Computed values

We ran vdW-DF-cx on vuorelainenite (MnV2O4) and found that its formation energy is -2.13 eV/atom.
In the lab, NaBF4 (Cmcm) shows a formation enthalpy of -1844.7 kJ/mol (298 K). We ran MACE-MPA-0 (a learned potential that was trained on PBE), at its own relaxed structure and not DFT's on ferruccite (NaBF4) in Cmcm and found that its formation energy is -2.93 eV/atom.
We ran r²SCAN+D4 on TmNi2B2C in I4/mmm and found that its formation energy is -0.60 eV/atom.
Measurements on ZnSO4·7H2O (P212121) find a formation enthalpy of -3078.5 kJ/mol for ZnSO4(H2O)7 (goslarite, 298 K). When goslarite (ZnSO4·7H2O) is calculated with DFT-PBEsol, the formation energy is -1.22 eV/atom.
When NaCrSi2O6 in C2/c is calculated with DFT-PBE, the formation energy is -2.45 eV/atom.
Experiment gives LaPt (Cmcm) a formation enthalpy of -199 kJ/mol (298 K, high temperature calorimetry). When LaPt intermetallic in Cmcm (on the r2SCAN structure) is calculated with RPA, the formation energy is -1.12 eV/atom.
When GdFe3(BO3)4 in R32 is calculated with DFT-PBE, the formation energy is -2.08 eV/atom.
Measurements on CuSbS2 (Pnma) find a formation enthalpy of -126.9 kJ/mol (powder, 298 K, EMF with a Cu+ solid electrolyte). We ran HSE06+D3 on chalcostibite CuSbS2 in Pnma and found that its formation energy is -0.33 eV/atom.
Measurements on ReCl3 (R-3m) find a formation enthalpy of -264 kJ/mol (298 K). We ran r²SCAN+D3 on rhenium chloride (ReCl3) in R-3m and found that its formation energy is -0.90 eV/atom.
We ran vdW-DF3-opt2 on BaCuSeF in P4/nmm and found that its formation energy is -2.13 eV/atom.
We ran revPBE on cesium gadolinium mercury selenide (CsGdHgSe3) in Cmcm and found that its formation energy is -1.19 eV/atom.
In the lab, Mg2Sn (Fm-3m) shows a formation enthalpy of -76.57 kJ/mol. When antifluorite Mg2Sn is calculated with r²SCAN+D3, the formation energy is -0.26 eV/atom.
When cubic Laves phase LaRu2 is calculated with LAK, the formation energy is -0.16 eV/atom.
When Ti3O5(OH)2 in C2/m is calculated with revTPSS, the formation energy is -2.45 eV/atom.
We ran r²SCAN+rVV10 on niobium selenide (NbSe3) in P21/m and found that its formation energy is -0.80 eV/atom.
We ran vdW-DF-cx on Pd2ZrGa intermetallic in Fm-3m and found that its formation energy is -0.75 eV/atom.